Mg4NSbCl2 in I-4m2; DFT-PBEsol; conduction-band effective mass: 0.17 mₑ
CrSBr in Pmmn; DFT-r2SCAN (remark: doubtful); conduction-band effective mass: 0.65 mₑ
GeC in P3m1; r2SCAN+D3(BJ); conduction-band effective mass: 0.42 mₑ
wurtzite BeS; DFT-PBEsol; conduction-band effective mass: 0.41 mₑ
orthorhombic perovskite YGaO3; DFT (LDA); conduction-band effective mass: 0.47 mₑ
CdGe2I6 in P-3m1, +2.25% shear strain between [11-20] and [1-100]; DFT (LDA); conduction-band effective mass: 0.54 mₑ
cubic SrTiO3 in Pm-3m, +2% uniaxial strain along [110], other dimensions held; DFT-PBEsol; conduction-band effective mass: 0.55 mₑ; vs expt.: SrTiO3 (Pm-3m): electron mass 1.8 mₑ (roughly, a density-of-states mass, at light doping, below 9 K, from the electronic specific heat, on Nb-doped single crystals)
Sr2ZrHfO6 in Amm2; DFT-PBE; conduction-band effective mass: 0.59 mₑ
ordered Mo0.75W0.25S2 in Imm2, +1.5% uniaxial strain along [100]; PBE+D3(BJ) (remark: doubtful); conduction-band effective mass: 0.61 mₑ
HgNCl in P21/c, at 4 GPa; PW91; conduction-band effective mass: 0.40 mₑ
BN in F-43m, at 1.5 GPa; DFT-PBE; conduction-band effective mass: 0.39 mₑ
TiS2 in I-42d, at 1.5 GPa; GFN1-xTB (tight binding) (remark: doubtful: it relaxed to a cell whose proportions differ from the given one's by over 8%); conduction-band effective mass: 2.50 mₑ; vs expt.: TiS2 (C6, P-3m1): electron mass 1.5 m_e (single crystal, 9e+20 carriers per cm³, 298 K, n-type, Ti-rich)